Calculated properties

compound & symmetry & system & functional & remark & result & measured \\
\hline
barium iron tantalate & P4/mmm & +1.6% (001) biaxial strain & DFT (PBEsol) & not the ground state & net magnetic moment 0.40 μB/atom & - \\
Pu2Pt2In & P4/mbm & - & HISS & not the ground state & computed band gap 0.00 eV & - \\
W₂TiS₅Te & Cm & -0.5% (001) biaxial strain & GFN1-xTB (tight binding) & doubtful: it relaxed to a cell whose proportions differ from the given one's by over 8% & energy relative to the unstrained cell 0.383 meV/atom; mean in-plane stress, positive in tension -0.729 GPa & - \\
antiperovskite Ba₃SnO & - & +1.5% strain applied along the [001] axis & WC & - & computed band gap 0.00 eV & - \\
Na₂BaBe₂F₈ & R3̄m & - & hybrid DFT (HSE06) & - & volume 12.5 Å³/atom & - \\
anti-CdI2-type tantalum hemicarbide & - & -4.5% biaxial strain parallel to (101̄0), zero out-of-plane strain & v2-sregTM & - & density of states within about 0.2 eV of the Fermi level 0.232 states/eV per atom & - \\
SnPt₂S₃Se₃ & P3m1 & - & GW (G0W0 from PBEsol) & - & computed smallest direct gap 1.570 eV & - \\
GdNi₂P₂ & I4/mmm & - & EV93 & - & density of states within about 0.2 eV of the Fermi level 0.331 states/eV per atom; spin polarisation near the Fermi level 0.34 %; largest spin moment on one atom 6.742 μB & - \\
MgScAlHfO₆ & R3 & - & BLYP & - & mean electron effective mass 1.98 m_e & - \\
Cs2Se5 & C2/m & - & LMBJ & - & mean electron effective mass 0.59 m_e & - \\
tin monosulfide & P2₁/m & +3% biaxial strain parallel to (010), zero out-of-plane strain & hybrid DFT (HSE06) & - & computed smallest direct gap 1.572 eV; energy relative to the unstrained cell 5.365 meV/atom; mean in-plane stress, positive in tension 1.022 GPa & unstrained SnS (orthorhombic, Pnma): smallest direct gap = 1.3 eV \\
alpha-CO & P213 & at 2 GPa & vdW-DF2 & - & volume 16.8 Å³/atom & - \\
Li₇Mn₅O₁₂ & P2/m & -3% (100) biaxial strain & hybrid DFT (HSE06) & - & largest spin moment on one atom 2.249 μB & - \\
CdAsP & C2 & at 1.5 GPa & DFT (r2SCAN) & - & density of states within about 0.2 eV of the Fermi level 0.293 states/eV per atom & - \\
Sr₂Au₃AlGe₄ & P4̄m2 & -0.8% strain applied along the [001] axis & WC & - & density of states within about 0.2 eV of the Fermi level 0.303 states/eV per atom & - \\
Mg₆S₂SeTe₃ & P3m1 & - & DFT (PBEsol) & - & mean electron effective mass 0.22 m_e & - \\
YTiTa₂O₈ & P2 & - & DFT (r2SCAN) & - & mean distance from the Ti site to its 8 nearest neighbours 2.383 Å & - \\
HgS & P3m1 & - & Stillinger-Weber (force field) & - & volume 25.1 Å³/atom & HgS (F-43m): volume = 25.05 Å³/atom (diffraction) \\
SrRuS₃ & Pnma & - & DFT (r2SCAN) & doubtful & formation energy -1.04 eV/atom & - \\
TaWMo2C4 & P3m1 & at 3 GPa & DFT (PBEsol) & - & density of states within about 0.2 eV of the Fermi level 0.339 states/eV per atom & - \\
Ir₄SiGe & Pmn2₁ & - & PET-OMat-S (machine-learned potential) & - & formation energy -0.28 eV/atom & - \\
NpSbS & P4/nmm & - & DFT (PBEsol) & without LO-TO splitting & highest zone-center phonon frequency 276 cm-1 & - \\
C₆H₇N₃OS & P2₁/c & at 1 GPa & HSE06+D3 & - & computed band gap 3.32 eV & - \\
Al₆NP₃As₂ & Pm & - & LAK & - & computed smallest direct gap 0.804 eV & - \\